Simulation summary

Calculations on gamma-gallium(II) selenide in #160 (uniaxial strain ε = -1% along [1-100]) with HSE06+D3 yield a computed smallest direct gap of 2.004 eV, an E_strained − E_unstrained of 0.448 meV per atom and a σ (uniaxial, tension positive) of -0.970 GPa. In the lab, unstrained GaSe (R3m) shows a band gap of 2.0 eV.
Calculations on Mg2Cd3Se5 in I-4m2 (-0.5% biaxial strain in the (001) plane) with hybrid DFT (HSE06) yield a computed smallest direct gap of 2.232 eV.